r2SCAN meta-GGA run on CaMoF3 (Pm-3m, cubic) (remark: the magnetic order is undecided) finished: largest atomic moment = 4.15 μB, magnetisation = 0.00 T, lead of parallel spins over the best other order = -3.6 meV per magnetic atom
r2SCAN meta-GGA run on Ti4CrMn6Fe (R-3m) finished: largest atomic moment = 2.58 μB, magnetisation = 0.67 T, size of the spin polarisation at Fermi level = 10 %
r2SCAN meta-GGA run on Na2CoFeO4 (P2/m, monoclinic) finished: largest atomic moment = 3.92 μB, magnetisation = 0.00 T, lead of parallel spins over the best other order = -1 meV per magnetic atom
r2SCAN meta-GGA run on MoFe3B2 (Fmm2, orthorhombic) finished: largest atomic moment = 2.52 μB, magnetisation = 0.00 T, size of the spin polarisation at Fermi level = 0.0 %, lead of parallel spins over the best other order = -5 meV per magnetic atom
r2SCAN+U run on Mn2O3(OH) (Pm) (remark: the magnetic order is undecided) finished: largest atomic moment = 3.28 μB, magnetisation = 0.00 T, lead of parallel spins over the best other order = -17 meV per magnetic atom
r2SCAN meta-GGA run on RbFe2P4 (I4/mmm) finished: largest atomic moment = 1.77 μB, magnetisation = 0.00 T, size of the spin polarisation at Fermi level = 0.0 %, lead of parallel spins over the best other order = -46 meV per magnetic atom
r2SCAN+U run on Li2Ag3Ni2F10 (I4/mmm, tetragonal) finished: largest atomic moment = 1.71 μB, magnetisation = 0.00 T, lead of parallel spins over the best other order = -64 meV per magnetic atom
r2SCAN meta-GGA run on Mn2O3 (P21/c, monoclinic) finished: largest atomic moment = 3.20 μB, magnetisation = 0.00 T, lead of parallel spins over the best other order = -27.9 meV per magnetic atom [experiment: Mn2O3 (Pbca): ordered moment = 3.1 μB (for Mn, 2 K, neutron powder diffraction)]
r2SCAN meta-GGA run on Fe5B3 (I4/mcm, tetragonal) finished: largest atomic moment = 2.42 μB, magnetisation = 1.88 T, size of the spin polarisation at Fermi level = 21 %, lead of parallel spins over the best other order = 103 meV per magnetic atom
r2SCAN+U run on HgCo3O6 (C2/m, monoclinic) finished: largest atomic moment = 1.08 μB, magnetisation = 0.00 T, lead of parallel spins over the best other order = -5 meV per magnetic atom
r2SCAN+U run on Co2O(AsO4) (C2/c, monoclinic) finished: largest atomic moment = 2.92 μB, magnetisation = 0.00 T, lead of parallel spins over the best other order = -103.6 meV per magnetic atom
r2SCAN+U run on Cr3F7 (P21/m, monoclinic) finished: largest atomic moment = 2.92 μB, magnetisation = 0.00 T, lead of parallel spins over the best other order = -60.9 meV per magnetic atom
r2SCAN+rVV10 run on K2NiBr3Cl (Immm, orthorhombic) finished: largest atomic moment = 1.49 μB, magnetisation = 0.00 T, lead of parallel spins over the best other order = -183 meV per magnetic atom
r2SCAN meta-GGA run on Ti3Sb2Te (P63/mmc, hexagonal) finished: largest atomic moment = 0.96 μB, magnetisation = 0.00 T, size of the spin polarisation at Fermi level = 0.0 %, lead of parallel spins over the best other order = -50 meV per magnetic atom
r2SCAN meta-GGA run on Co2BeSi (P4/mmm, tetragonal) finished: largest atomic moment = 0.43 μB, magnetisation = 0.00 T, size of the spin polarisation at Fermi level = 0.0 %, lead of parallel spins over the best other order = -12 meV per magnetic atom
r2SCAN meta-GGA run on Mn2FeTaO6 (R3) finished: largest atomic moment = 4.08 μB, magnetisation = 0.00 T, lead of parallel spins over the best other order = -134 meV per magnetic atom